DFT results

Cd substituting for Al (5-fold site) in YAg2Al2 (space group Cmme) (1 in 12) was studied in DFT (r2SCAN), where its lattice constant a equals 6.021 Å, its unit cell dimension b equals 6.059 Å, its lattice parameter c equals 10.98 Å, its average bond length at the dopant site (5 nearest neighbors) equals 2.722 Å and its per-atom volume change ΔV/V<sub>0</sub> equals 1.350 %.
Within r²SCAN+rVV10, the (10-11) surface of Pd2NiGe4 (space group R-3m) (9.9 Å film) (remark: doubtful: it includes the strain energy of another functional's geometry) is found to have a surface formation energy of 1.07 J m-2.
Within hybrid DFT (HSE06), a (100) slab of HgTl<sub>4</sub>S<sub>2</sub> (space group No. 2) (11.6 Å thin film) is found to have an IP of 4.63 eV.
Within DFT (r2SCAN), indium-site titanium in bismuth indate (space group No. 62) (sublattice concentration 1/8) is found to have a net spin magnetisation per cell of 1 μ_B and a largest atomic spin magnetic moment of 0.729 μ_B.
A neutral yttrium vacancy in Y<sub>2</sub>Pt<sub>4</sub>Al<sub>3</sub>Ge (space group No. 115) (simulation box of 30 atoms) was studied in hybrid DFT (HSE06), where its mean density of states in a window of roughly ±0.4 eV centred on E<sub>F</sub> equals 0.358 states/eV per atom.
Within DFT-PBEsol, the (101) surface of HfTiCu (space group P4/mmm) (11.7 Å film) is found to have a surface formation energy of 2.31 J m-2.
The (100) surface of MgCdTe2 (space group Pmn21) (11.4 Å film) was studied in MS2, where its IP equals 5.77 eV.
A (10-10) slab of Mg<sub>3</sub>Sc<sub>3</sub>CuGe<sub>2</sub> (space group No. 189) (6.0 Å thin film) was studied in DFT (r2SCAN), where its mean density of states in a window of roughly ±0.2 eV centred on E<sub>F</sub> equals 0.494 states/eV per atom.
filled β-Mn-type Mo<sub>3</sub>Pd<sub>2</sub>N was studied in PET-MAD-S 1.6 (machine-learned potential), where its cell volume per atom equals 13.2 A^3/atom. Experimentally, it has a volume of 13.20 Å³/atom (diffraction).
Hf<sub>2</sub>Zr<sub>2</sub>S<sub>7</sub>Se (space group No. 8) was studied in PET-OMAD-S+D3(BJ) (machine-learned potential) (remark: without LO-TO splitting), where its ω<sub>max</sub>(Γ) equals 333 cm^-1.
Platinum-site gold (next to 8 Al, 1 Cu, 4 Ni and 1 Pt) in Pt<sub>2</sub>Ni<sub>3</sub>CuAl<sub>6</sub> (space group No. 8) (sublattice concentration 1/6) was studied in r²SCAN+SOC (remark: doubtful: it includes the strain energy of another functional's geometry), where its substitution energy E<sub>sub</sub> equals 1.56 eV.
Within DFT (r2SCAN), rubidium trichloromanganate (space group No. 127) (remark: not the ground state) is found to have a cell volume per atom of 25.8 A^3/atom.
Platinum-site aluminum in Mg<sub>2</sub>PtSn (space group No. 123) (sublattice concentration 1/8) was studied in MACE-MPA-0 (machine-learned potential), where its substitution energy E<sub>sub</sub> equals 1.68 eV.
A film, in (100) orientation, of Ti<sub>2</sub>Pt<sub>2</sub>In (approximately 7 Å thick, indexed in the ordered unit cell, with Cu on the outermost Pt sites) was studied in DFT (r2SCAN), where its magnetic moment equals 0.23 μB per atom.
Selenium-site carbon in rock-salt magnesium selenide (sublattice concentration 1/27) was studied in PET-OMat-S (machine-learned potential), where its substitution energy E<sub>sub</sub> equals 5.43 eV.
Mg<sub>4</sub>Hf<sub>3</sub>ZrCu<sub>3</sub>AgIn<sub>4</sub> (space group No. 160) was studied in DFT-PBEsol (remark: doubtful), where its mean density of states in a window of roughly ±0.4 eV centred on E<sub>F</sub> equals 0.449 states/eV per atom.